At the DFT (r2SCAN) level, CdAu2F8 (I4/m) shows a mean atomic volume of 14.9 A^3/atom. Measurements on CdAu2F8 (P4/mcc) find a volume of 15.55 Å³/atom (diffraction).

According to DFT (r2SCAN), ReCoOs (Ama2) has a ΔH_f of 0.01 eV per atom.